Calculations on Hf2Mn3Ir (space group R-3m) (-2% biaxial strain in the (11-20) plane) with DFT (r2SCAN) (remark: not the ground state) yield a mean atomic volume of 16 Å3/atom.
Calculations on orthorhombic AlAuZr (space group Amm2) with hybrid DFT (HSE06) yield a mean atomic volume of 18 Å3/atom.
With Stillinger-Weber (force field), we obtain for Zn2Hg2SeTe3 (space group P3m1) (-0.8% biaxial strain in the (10-10) plane) a mean atomic volume of 29 Å3/atom.
With DFT (r2SCAN), we obtain for orthorhombic HgMg5O6 (space group Amm2) a mean atomic volume of 12 Å3/atom.
Calculations on orthorhombic MoPd2 (space group Immm) with TM yield a mean atomic volume of 15 Å3/atom.
Experimentally, Mg2N3P (Cmc21) has a volume of 10.87 Å³/atom (diffraction). Calculations on wurtzite-derived Mg2N3P with r2SCANh yield a mean atomic volume of 11 Å3/atom.
With r2SCAN+rVV10, we obtain for tetragonal Ge2LaPtSi (space group I4mm) a mean atomic volume of 19 Å3/atom.
Calculations on tetragonal PdSi2YZn (space group I-4m2) with MACE-MPA-0 (machine-learned potential) yield a mean atomic volume of 17 Å3/atom.
When BrCu (F-43m) at ambient pressure is measured, the volume is 23.09 Å³/atom (diffraction). With MACE-MPA-0+D3(BJ) (machine-learned potential), we obtain for zinc-blende BrCu (1 GPa) a mean atomic volume of 22 Å3/atom.
Experimentally, NNbO (P21/c) has a volume of 10.65 Å³/atom (diffraction). Calculations on beta-NNbO with optB86b-vdW yield a mean atomic volume of 11 Å3/atom.
Calculations on monoclinic AlLaSe2 (space group P2_1/m) with TPSS yield a mean atomic volume of 24 Å3/atom.
With PET-MAD-S 1.6+D3(BJ) (machine-learned potential), we obtain for cubic LiPbRuTa (space group F-43m) a mean atomic volume of 16 Å3/atom.